First-principles data

According to DFT-HSE06, tetragonal strontium gold selenide SrAu2Se2 (No. 141) has a calculated minimum direct band gap of 2.50 eV, a calculated fundamental gap including spin–orbit effects of 2.05 eV and a calculated minimum direct band gap with spin-orbit coupling of 2.23 eV. At the DFT-r2SCAN level, monoclinic AgCuOS (No. 11) shows an electric field gradient (EFG) V_zz at oxygen nuclei of 4.01 ×10²¹ V/m², an asymmetry parameter η of the O EFG tensor of 0.74, an absolute value of eQV_zz/h at the oxygen nucleus of 2.48 MHz, an O NQR frequency ν_NQR (highest line) of 0.686 MHz, an electric field gradient (EFG) V_zz at sulfur nuclei of -4.23 ×10²¹ V/m² and an asymmetry parameter η of the S EFG tensor of 0.18. At the DFT-r2SCAN level, Dy4CrGa12 (Im-3m) shows a local magnetic moment on Dy excluding 4f moments of -0.03 μ_B and a local magnetic moment on Cr excluding 4f moments of 3.12 μ_B. According to DFT-r2SCAN, breathing pyrochlore CuInCr4S8 has an average QTAIM charge of Cu of 0.59 e, an average QTAIM charge of In of 1.37 e, an average QTAIM charge of Cr of 1.41 e and an average QTAIM charge of S of -0.95 e. At the DFT-r2SCAN level, SrAg2F6 (Cmcm) shows an effective mass of holes in the c direction of 8.0 m_0, a m_h* along b of 23 m_0 and a m_h* (∥ a) of 27 m_0. According to DFT-r2SCAN, orthorhombic barium zinc silicide Ba2Zn2Si3 (No. 63) has an intensity reflection coefficient at 450 nm of 54 %, an intensity reflection coefficient at 550 nm of 56 %, an intensity reflection coefficient at 633 nm of 48 % and an intensity reflection coefficient at 650 nm of 48 %. According to DFT-r2SCAN, Na2CmF6 (P-3) has a m_e* in the ab plane of 7.2 m_0 and an electron effective mass m_e* along the c direction of 11 m_0. At the r2SCAN+rVV10 level, orthorhombic calcium indium bismuth nitride Ca3InBi2N (No. 71) shows an E_form of -0.88 eV/atom. According to r2SCAN+rVV10 shifted to the HSE06 gap, FrRb2TaTe4 (I-42m) has a n_o(589 nm) of 2.71 and a refractive index n in the crystallographic c direction at λ = 589 nm of 2.81. At the DFT-HSE06 level, SrCa4Te5 (I4/mmm) shows a calculated E_gap of 2.30 eV. At the DFT-r2SCAN level, PtZn2 (Immm) shows a colour parameter L* of 82, an a* coordinate in CIELAB color space of 0.00, a CIELAB b* of 14 and a CIELAB chroma C* of 14. According to DFT-r2SCAN, V3SbO9 (Cc) has an elastic stiffness constant C44 of 14.7 GPa, an elastic stiffness constant C55 of 10.5 GPa, an elastic stiffness constant C66 of 13.2 GPa, an elastic stiffness constant C15 of -6.8 GPa, an elastic stiffness constant C25 of -0.3 GPa and an elastic stiffness constant C35 of -1.4 GPa. At the DFT-r2SCAN level, Ti2Mo6Al (C2/m) shows a mean Ti Bader volume of 10.3 Å3, a mean Mo Bader volume of 18.1 Å3 and a mean Al Bader volume of 11.6 Å3. According to DFT-r2SCAN, monoclinic RhPSe (No. 14) has an electron effective mass m_e* along the b direction of 0.44 m_0, an electron effective mass along the a axis of 0.54 m_0 and an out-of-plane (⊥ ab) electron effective mass m* of 0.90 m_0. At the r2SCAN shifted to the HSE06 gap level, tetragonal lanthanum copper oxide LaCuO3 (No. 127) shows a n_o(589 nm) of 5.03 and a refractive index n in the crystallographic c direction at λ = 589 nm of 5.57. According to DFT-r2SCAN, CoGe2 (Pnnm) has a colour parameter L* of 77, an a* coordinate in CIELAB color space of -1, a CIELAB b* of -1 and a CIELAB chroma C* of 1. In the lab, Ag7PSe6 (P213) shows a volume of 22.32 Å³/atom (293 K, diffraction). At the DFT-r2SCAN level, argyrodite Ag7PSe6 shows a cell volume per atom of 22.7 Å3/atom. At the DFT-r2SCAN level, hexagonal HfRhGa intermetallic (No. 189) shows an optical dielectric constant (real part, 633 nm) of 17 and an imaginary part of the relative permittivity at 633 nm of 16. At the r2SCAN+rVV10 shifted to the HSE06 gap level, monoclinic thallium lead uranium sulfide Tl2Pb3US6 (No. 12) shows a b-axis refractive index at 589 nm of 3.11, a refractive index (589 nm, 18° from c) of 3.13 and an index of refraction at 38° to the a-axis for a wavelength of 589 nm of 3.15. According to DFT-r2SCAN, monoclinic barium gallium germanide Ba5Ga2Ge7 (No. 12) has a cell volume per atom of 28.9 Å3/atom. According to DFT-HSE06, triclinic radium titanium oxide Ra3Ti3O8 (No. 2) has a maximum magnitude of the atomic-sphere moment μ(Ti) of 0.68 μ_B. At the DFT-r2SCAN level, monoclinic In4Sn5 intermetallic (No. 12) shows an average QTAIM charge of In of 0.13 e and an average QTAIM charge of Sn of -0.10 e. At the r2SCAN shifted to the HSE06 gap level, tetragonal gallium molybdenum oxide Ga2MoO6 (No. 136) shows a refractive index in the long-wavelength limit of 2.40, a high-frequency dielectric constant ε_∞ of 5.76, a real part of the complex refractive index at 589 nm of 2.55, a Δn(λ → ∞) of 0.148, a birefringence value (Δn) at λ = 589 nm of 0.150 and a photon energy at which the direct absorption coefficient reaches 1 μm⁻¹ of 2.87 eV. According to DFT-r2SCAN, monoclinic CaPd2Bi2 intermetallic (No. 11) has a reflection dip wavelength λ_dip of 440 nm and a reflectance at the local minimum of the reflection spectrum of 40 %.